Calculated properties

1. AlB2-type B₂Ti: vdW-DF2 volume 8.8 Å³/atom; vs observed: volume 8.55 Å³/atom (diffraction)
2. K2EuSiSe5 [P21/c]: revPBE formation energy -1.06 eV/atom
3. TbScO3 [Pnma]: revTPSS volume 12.3 Å³/atom; vs observed: volume 12.39 Å³/atom (diffraction)
4. normal spinel Al₂MgO₄: DFT (LDA) (remark: the highest polar mode's) TO phonon at Γ 678 cm⁻¹
5. ilmenite-type CoO₃Ti: r²SCAN+U (remark: with HSE06's ε∞) highest phonon at Γ with LO-TO splitting 774 cm⁻¹
6. Cl₃Ta [No. 12]: HSEsol volume 24.7 Å³/atom; vs observed: Cl3Ta (Fd-3m): volume 41.17 Å³/atom (diffraction)
7. η′-Cu₆Sn₅: vdW-DF2 lattice constant a 11.596 Å, lattice constant b 7.674 Å, lattice constant c 10.501 Å, cell angle β 98.30 degrees; vs observed: a = 11.022, b = 7.282, c = 9.827 Å (on the paper's own axes)
8. hcp Hf: rVV10 volume 22.7 Å³/atom; vs observed: volume 22.35 Å³/atom (diffraction)
9. AgCs₂S₄V [No. 70]: vdW-DF2 calculated band gap 1.29 eV
10. C₈Rb [No. 70]: optB86b-vdW volume 13.3 Å³/atom
11. cubic BH₄Rb [No. 216]: B3LYP isotropic shear modulus 6.81 GPa, isotropic Young's modulus 17.1 GPa, isotropic Poisson's ratio 0.252, elastic constant C11 25.1 GPa, elastic constant C12 4.7 GPa, elastic constant C13 4.7 GPa
12. As₃Sn₄ [No. 166]: LAK lattice constant a 4.202 Å, lattice constant c 38.800 Å; vs observed: a = 4.087, c = 36.045 Å (X-ray diffraction)
13. RbSe₂Tb [No. 166]: HSEsol lattice constant a 4.191 Å, lattice constant c 23.571 Å; vs observed: a = 4.22, c = 23.631 Å (153 K, diffraction)
14. Tl-2212 (Ba₂CaCu₂O₈Tl₂): r²SCAN+D4 longitudinal speed of sound 4.71 km/s, transverse speed of sound 2.62 km/s, Debye temperature 354 K; vs observed: Debye temperature 255 K (calorimetric, low-temperature limit)
15. hexagonal perovskite Ba₅Nb₄O₁₅: PBE0 volume 14.3 Å³/atom; vs observed: volume 14.28 Å³/atom (298 K, diffraction)
16. NiS₅Ta₂ [No. 63]: optB86b-vdW formation energy -0.99 eV/atom
17. CRe₂ [No. 194]: B3LYP elastic constant C33 965 GPa, elastic constant C44 253 GPa, elastic constant C66 254 GPa
18. Na2In2SiS6 [Cc]: DFT-PBEsol calculated least direct gap 2.32 eV; vs observed: band gap 3.27 eV (monoclinic)
19. monoclinic NaNiO₂: r²SCAN+D4 isotropic shear modulus 82.6 GPa, isotropic Young's modulus 205 GPa, isotropic Poisson's ratio 0.243, elastic constant C11 223 GPa, elastic constant C12 85.1 GPa, elastic constant C13 64.2 GPa
20. InKS₂ [No. 15], lattice parameters and atomic positions from r2SCAN+rVV10: PBE0 calculated band gap 3.93 eV
21. Rb3Nb2AsSe11 [Cc]: rVV10 lattice constant a 15.275 Å, lattice constant b 13.332 Å, lattice constant c 10.097 Å, cell angle β 100.04 degrees
22. ILiO₃ [No. 173]: r²SCAN, corrected for spin-orbit coupling calculated least direct gap 4.25 eV
23. ScAlO3 perovskite [Pnma]: HSEsol elastic constant C33 429 GPa, elastic constant C44 129 GPa, elastic constant C66 175 GPa
24. AuSi₃Sr [No. 107]: r²SCAN0 lattice constant a 4.387 Å, lattice constant c 9.967 Å; vs observed: a = 4.409, c = 9.947 Å
25. columbite CoNb₂O₆: RPBE static dielectric constant 35.0; vs observed: static permittivity 20.5 (ceramic, microwave frequency)
26. C-type O₃Sc₂: PBE0 calculated band gap 6.47 eV; vs observed: band gap 6.0 eV (approximate)
27. Na₂O₃S [No. 147]: MACE-MPA-0 (a learned potential that was trained on PBE), at its own relaxed structure and not DFT's formation energy -1.62 eV/atom; vs observed: formation enthalpy -1100.8 kJ/mol (298 K)
28. Al₃H₆KO₁₄S₂ [No. 166]: revPBE lattice constant a 7.142 Å, lattice constant c 18.497 Å; vs observed: a = 6.982, c = 17.32 Å (alunite)
29. delta-S₃Y₂, at the r2SCAN geometry: CAM-B3LYP calculated band gap 5.21 eV; vs observed: band gap 2.58 eV (monoclinic)
30. NaInSe2 [R-3m], on the r2SCAN structure: HISS calculated least direct gap 2.43 eV
31. EuTiO3 [Pm-3m]: HSEsol (remark: in its own antiferromagnetic order) net magnetic moment 0.00 μB/atom; vs observed: EuTiO3 (perovskite, slightly tetragonal at low temperature, I4/mcm): saturation moment per atom 1.346 μB (powder, SQUID magnetometry)
32. FeB-type BTi: rev-vdW-DF2 volume 10.5 Å³/atom; vs observed: volume 10.67 Å³/atom (diffraction)